Simulation summary

formula, symmetry, case, method, theoretical band gap [eV], measured
BaSiN2, Cmce, -, r2SCAN0, 5.19, "band gap 4.1 eV (powder, diffuse reflectance)"
tetragonal Mo3RuNb4, No. 123, -, HSE06, 0.00, -
orthorhombic AgPtCaGe2, No. 22, on the lattice of SrPtAgGe2, HSE06, 0.00, -
orthorhombic Hf3N2O3, No. 63, -, HSE06, 4.57, -